Calculated properties

Compound; Symmetry; Case; Method; Remark; Result; experimental value
AsGa2InP2; Cm, No. 8; on the lattice of InGa2P2Sb; HISS; -; theoretical band gap 1.48 eV; -
Cs3F6Sb; R3, No. 146; -; DFT (PBEsol); -; energy of formation -2.62 eV per atom; -
CdGeAsSb; Cc; +2% biaxial strain in the (100) plane; PET-OMat-S (machine-learned potential); -; volume 30.3 Å³ per atom; -
AgCa2Zn; P4/mmm, No. 123; -; DFT (r2SCAN); doubtful; mean Fermi velocity 5.464 10⁵ m/s; -
Zn3SSeTe; Cm; +3.38% shear strain between [001] and [010]; DFT (r2SCAN); -; "mean distance to the nearest neighbour 2.406 Å; shortest distance from Se to its first shell of neighbours 2.456 Å; longest distance from Se to its first shell of neighbours 2.483 Å"; -
CInOSc; P63mc, No. 186; -; MACE-MPA-0 (machine-learned potential); -; volume 14.1 Å³ per atom; -
rhombohedral barium titanate; -; -; DFT (PBEsol); -; "lowest optical phonon at the zone centre (negative if imaginary) 163.4 cm⁻¹; mean lattice thermal conductivity at 300 K 6.171 W/(m K); lattice thermal conductivity across the c axis at 300 K 6.339 W/(m K); lattice thermal conductivity along the c axis at 300 K 5.835 W/(m K); mean lattice thermal conductivity at 300 K with a single isotope of each element 6.194 W/(m K)"; BaTiO3 (P4mm): thermal conductivity = 3 W/(m K) (ceramic), thermal conductivity = 5 W/(m K) (single crystal, in the basal plane, 300 K, steady state), thermal conductivity = 2.6 W/(m K) (single crystal, along c, 295 K, frequency-domain thermoreflectance)
CsNa2S4Ta; I-42m, No. 121; -; hybrid DFT (HSE06); -; energy of formation -1.32 eV per atom; -
NiTa; P4/mmm, No. 123; -; DFT (PBEsol); -; "elastic constant C13 181.2 GPa; elastic constant C33 316.0 GPa; elastic constant C44 113.0 GPa; Poisson's ratio (Hill average) 0.380; longitudinal speed of sound in a polycrystal 4.591 km/s; transverse speed of sound in a polycrystal 2.017 km/s"; -
Al2CaNi3; P6/mmm, No. 191; at 8 GPa; DFT (r2SCAN); doubtful; density of states within about 0.2 eV of the Fermi level 0.366 states/eV per atom; -
C3Ca2; Pnnm, No. 58; -; DFT (PBEsol); -; bulk modulus 66 GPa; C3Ca2 (monoclinic C2/m): bulk modulus = 84 GPa (synchrotron powder XRD on decompression)
Ag2Al; Cmcm, No. 63; -; hybrid DFT (HSE06); -; density of states within about 0.4 eV of the Fermi level 0.235 states/eV per atom; -
SrPt3Si2; P6/mmm; on the lattice of SrPt3Ga2; hybrid DFT (HSE06); -; density of states within about 0.2 eV of the Fermi level 0.438 states/eV per atom; -
NbPd8Pt2Ta; C2/m, No. 12; -; hybrid DFT (HSE06); -; theoretical band gap 0.00 eV; -
Ga2SiSe; I-42d; -0.5% biaxial strain in the (100) plane; DFT (r2SCAN); without LO-TO splitting; top optical phonon 413 cm⁻¹; -
CaCdCl2F2; P2/m, No. 10; -; rVV10; -; theoretical band gap 3.34 eV; -
ZrOsGa; P-62m; -; r2SCAN+SOC; -; theoretical band gap 0.00 eV; -
BaPtSiZn2; I4mm, No. 107; on the lattice of BaPtZn2Ge; DFT (r2SCAN); -; "resistivity from phonons at 300 K (in the basal plane) 33.41 μΩ cm; resistivity from phonons at 300 K (along c) 18.21 μΩ cm; electron-phonon coupling constant λ 0.422; electrons' mean free path at 300 K 8.367 nm"; -
AgPt3; P-6m2, No. 187; -; DFT (PBEsol); -; energy of formation 0.02 eV per atom; -
SrAl2P2; R-3m; -; DFT (PBEsol); -; "shear modulus (Hill average) 43.47 GPa; Young's modulus (Hill average) 107.3 GPa; elastic constant C11 135.7 GPa; elastic constant C12 32.36 GPa; elastic constant C13 37.04 GPa; elastic constant C33 122.6 GPa"; -
CuNb2Si2; Immm, No. 71; -; HISS; -; density of states within about 0.2 eV of the Fermi level 0.332 states/eV per atom; -
AuInMg2; P4/mmm, No. 123; -; DFT (PBEsol); -; energy of formation -0.32 eV per atom; -
Ta2AlCo5; C222; +2.4% uniaxial strain along [100]; DFT-LDA; -; "density of states within about 0.2 eV of the Fermi level 1.029 states/eV per atom; spin polarisation near the Fermi level -23.63 %; largest spin moment on one atom 0.844 μB"; -
HfS3Se7Zr4; P3m1, No. 156; -; DFT-LDA; doubtful: it includes the strain energy of another functional's geometry; energy of formation -1.43 eV per atom; -